Computed values

Compound & Space group & System & Method & Remark & Result & observed \\
\hline
Mg2Zn3S2Te3 & R3m & - & MS-B86bl & - & calculated Eg (direct) 0.979 eV & - \\
Pd3Bi2MnO8 & P-1 & Sb_{Bi}, substituted fraction x = 1/4 & GGA-PBEsol & - & energy of substitution 0.21 eV & - \\
GaTaO4 & Pnc2 & (010)-oriented surface, 11.6 Å thin film & GGA-PBEsol & - & calculated Eg (direct) 3.304 eV & - \\
NaFeGe2O6 & C2/c & (110) surface, 13.1 Å film & GGA-PBEsol & not the ground state & E_vac − E_VBM 6.27 eV & - \\
HfV2SnS8 & Pm & - & r²SCAN & - & magnetic moment 0.17 μ_B/atom & - \\
MnPt12In3 & P4/mmm & Mg substituting for In (site 1 of 2), 1 in 6 & GGA-PBEsol & - & energy of substitution -0.79 eV & - \\
TaPtSe2Te2 & Pm & sheet, 2 layers & r2SCAN+D3(BJ) & - & mean NN distance 2.585 Å; height difference Δz between the highest and lowest atoms 10.14 Å; mean interlayer spacing ⟨d⟩ 6.495 Å & - \\
FeCoNi2B2 & Cm & Mn_{Co}, substituted fraction x = 1/6 & r²SCAN & - & DOS within ~0.4 eV of EF 0.638 states/eV per atom; DOS spin polarization near EF -56.57 %; total magnetic moment per cell 28.09 μB; maximum local spin moment 3.016 μB & - \\
MgPt2 & I41/amd & neutral Vac_{Pt} (next to 6 Mg and 6 Pt), 24-atom simulation cell, Mg-rich chemical potentials & OFR2 & doubtful: it includes the strain energy of another functional's geometry & ΔEf 1.15 eV & - \\
PoHgSe2 & C2/m & sheet, 2L & HSEsol & - & electron affinity 4.04 eV & - \\
Cd2ZnSSe2 & Cmc21 & (110)-oriented surface, 6.2 Å thin film & GGA-PBEsol & - & calculated band gap 1.71 eV & - \\
Ti2InS & R3m & neutral O_{i}, supercell size: 28 atoms & r²SCAN & - & DOS within ~0.4 eV of EF 0.647 states/eV per atom & - \\
Ni2InSn2 & Pmmn & (100)-oriented surface, 6.6 Å thin film & r²SCAN & - & vacuum work function 4.51 eV & - \\
4H-PbI2 & - & sheet, 3L & r2SCAN+D3(BJ) & - & mean NN distance 3.243 Å; height difference Δz between the highest and lowest atoms 17.90 Å; mean interlayer spacing ⟨d⟩ 7.076 Å & - \\
Ta5WC6 & C2/m & - & MACE-MPA-0 (machine-learned potential) & - & cell volume per atom 11.1 Å³ per atom & - \\
K2TaNbO6 & Fm-3m & - & PBE0 & - & E_mix (ref. KTaO3 and KNbO3, both Pm-3m) 0.377 meV per atom & - \\
IrPtSi & F-43m & (110)-oriented surface, 8.0 Å thin film & r²SCAN & - & DOS within ~0.2 eV of EF 0.483 states/eV per atom & - \\
ThCuPO & P4/nmm & (100)-oriented surface, 5.8 Å thin film & GGA-PBEsol & - & DOS within ~0.2 eV of EF 0.324 states/eV per atom & - \\
YSi2 & Fddd & - & HSE & - & cell volume per atom 19.1 Å³ per atom & YSi2 (P6/mmm): volume = 17.53 Å³/atom (diffraction) \\
NiAs-type AlP & P63/mmc & Se_{P}, substituted fraction x = 1/18 & r2SCAN+D3(BJ) & doubtful & DOS within ~0.4 eV of EF 0.059 states/eV per atom & - \\
NaIn2BiI6 & R3 & neutral I vacancy (site 1 of 2), 30-atom cell & r²SCAN & - & total magnetic moment per cell 1 μB; maximum local spin moment 0.487 μB & - \\
RbBC4N4 & I41/a & neutral C-on-B antisite, 40-atom cell, from the pure elements & HSE & doubtful: it includes the strain energy of another functional's geometry & ΔEf 5.41 eV & - \\
TiCoPtAl & R3m & neutral Ti vacancy, 32-atom cell & HSE & doubtful & total magnetic moment per cell 0.500 μB; maximum local spin moment 1.872 μB & - \\
MnCo4Ge6 & I-42m & (001)-oriented surface, 8.5 Å thin film & HISS & - & calculated band gap 0.00 eV & - \\